DFT results

Task: estimate the PBE result for θ-tantalum nitride [#187] ((0001) biaxial strain, ε = +1.2%) (remark: without LO-TO splitting).
Answer: highest zone-center phonon 524 cm⁻¹

Task: estimate the PBE result for MgGeN<sub>2</sub> (magnesium germanium nitride) [#160] (remark: without LO-TO splitting).
Answer: highest zone-center phonon 794 cm⁻¹

Q: What does MACE-MPA-0 (machine-learned potential) give for InGa<sub>5</sub>N<sub>4</sub>As<sub>2</sub> [#8] (remark: without LO-TO splitting)?
A: The highest zone-center phonon is 469 cm⁻¹.

Task: estimate the GFN1-xTB (tight binding) result for Nb<sub>2</sub>S<sub>3</sub>Se [#156] (remark: without LO-TO splitting).
Answer: highest zone-center phonon 352 cm⁻¹

Task: estimate the MACE-MPA-0 (machine-learned potential) result for Cd<sub>2</sub>TiGeO<sub>6</sub> [#146] (remark: without LO-TO splitting).
Answer: highest zone-center phonon 652 cm⁻¹

Q: What does PET-OMAD-S+D3(BJ) (machine-learned potential) give for Cs2LiLuCl6 [Fm-3m] (remark: without LO-TO splitting)?
A: The highest zone-center phonon is 358 cm⁻¹.

Task: estimate the SevenNet-l3i5 (machine-learned potential) result for HfTiN<sub>2</sub> [#12] (remark: without LO-TO splitting).
Answer: highest zone-center phonon 620 cm⁻¹

Task: estimate the optB88-vdW result for SrSi<sub>2</sub> (strontium disilicide) [#139] (remark: without LO-TO splitting).
Answer: highest zone-center phonon 464 cm⁻¹

Task: estimate the SevenNet-l3i5 (machine-learned potential) result for La<sub>4</sub>N<sub>2</sub>Te<sub>3</sub> [#58] (remark: without LO-TO splitting).
Answer: highest zone-center phonon 467 cm⁻¹

Task: estimate the Stillinger-Weber (force field) result for silicon-XII (+1% [0001] uniaxial strain, lateral dimensions fixed) (remark: without LO-TO splitting).
Answer: highest zone-center phonon 534 cm⁻¹
In experiments on unstrained Si (diamond cubic, Fd-3m), the highest zone-centre phonon is 520.4 cm⁻¹ (Raman spectroscopy).

Task: estimate the r2SCAN result for rock-salt TaC [Fm-3m] (remark: without LO-TO splitting).
Answer: highest zone-center phonon 534 cm⁻¹

Q: What does PET-OMat-S (machine-learned potential) give for TiWAl<sub>6</sub> [#12] (remark: without LO-TO splitting)?
A: The highest zone-center phonon is 367 cm⁻¹.

Q: What does PET-MAD-S 1.6 (machine-learned potential) give for SrPtSb [#187] (remark: without LO-TO splitting)?
A: The highest zone-center phonon is 178 cm⁻¹.

Q: What does r2SCAN give for SnSiC2 [P63mc] (-2.4% biaxial strain in the (0001) plane) (remark: without LO-TO splitting)?
A: The highest zone-center phonon is 922 cm⁻¹.

Q: What does LDA give for AgInAsCl [P3m1] (+1% biaxial strain in the (0001) plane) (remark: without LO-TO splitting)?
A: The highest zone-center phonon is 240 cm⁻¹.

Task: estimate the rVV10 result for half-Heusler NbCoSb (remark: without LO-TO splitting).
Answer: highest zone-center phonon 215 cm⁻¹

Q: What does SevenNet-l3i5 (machine-learned potential) give for Lu2AlN3 [P-3m1] (at 3 GPa) (remark: without LO-TO splitting)?
A: The highest zone-center phonon is 701 cm⁻¹.

Task: estimate the SevenNet-0 (machine-learned potential) result for B2 CuPd [#221] ((001) biaxial strain, ε = -2%) (remark: without LO-TO splitting).
Answer: highest zone-center phonon 198 cm⁻¹

Q: What does PBE give for ZrMo2Cr [P2/m] (remark: without LO-TO splitting)?
A: The highest zone-center phonon is 253 cm⁻¹.

Q: What does LDA give for Al<sub>2</sub>AsSb [#160] (remark: without LO-TO splitting)?
A: The highest zone-center phonon is 361 cm⁻¹.

Q: What does PBEsol give for MgLu<sub>2</sub>Al [#225] (remark: without LO-TO splitting)?
A: The highest zone-center phonon is 246 cm⁻¹.

Q: What does PBE give for KLiCu2Te2 [P-3m1] (remark: without LO-TO splitting)?
A: The highest zone-center phonon is 270 cm⁻¹.

Task: estimate the PET-OMat-S (machine-learned potential) result for CrFeN<sub>2</sub> [#115] (remark: without LO-TO splitting).
Answer: highest zone-center phonon 551 cm⁻¹

Q: What does LDA give for Ca6PAs3 [R-3m] (remark: without LO-TO splitting)?
A: The highest zone-center phonon is 274 cm⁻¹.

Task: estimate the r2SCAN result for RbSr₂AsBr₂ [No. 187] (remark: without LO-TO splitting).
Answer: highest zone-center phonon 181 cm⁻¹

Q: What does PET-OMat-S (machine-learned potential) give for zinc-blende CdSe [F-43m] (remark: without LO-TO splitting)?
A: The highest zone-center phonon is 155 cm⁻¹.
Experiment gives it a zone-centre TO phonon of 169 cm⁻¹ (zincblende, 300 K).

Task: estimate the PBEsol result for CdZnS<sub>2</sub> [#160] (remark: without LO-TO splitting).
Answer: highest zone-center phonon 325 cm⁻¹

Task: estimate the PET-OMAD-S (machine-learned potential) result for Li<sub>3</sub>PS<sub>4</sub> (lithium thiophosphate) [#121] (at a pressure of 5 GPa) (remark: without LO-TO splitting).
Answer: highest zone-center phonon 555 cm⁻¹

Q: What does RPBE give for IrAl<sub>2</sub> [#123] (ε_[110] = +1.5%, uniaxial) (remark: without LO-TO splitting)?
A: The highest zone-center phonon is 363 cm⁻¹.

Task: estimate the PET-OMAD-S (machine-learned potential) result for HfC (hafnium carbide) [#225] (cell parameters taken from TaC) (remark: without LO-TO splitting).
Answer: highest zone-center phonon 522 cm⁻¹

Q: What does SevenNet-l3i5 (machine-learned potential) give for Fe<sub>3</sub>Ni<sub>3</sub>AlSb [#38] (remark: without LO-TO splitting)?
A: The highest zone-center phonon is 288 cm⁻¹.

Task: estimate the PBE result for Pb2SnSe3 [P-3m1] (at 4 GPa) (remark: without LO-TO splitting).
Answer: highest zone-center phonon 162 cm⁻¹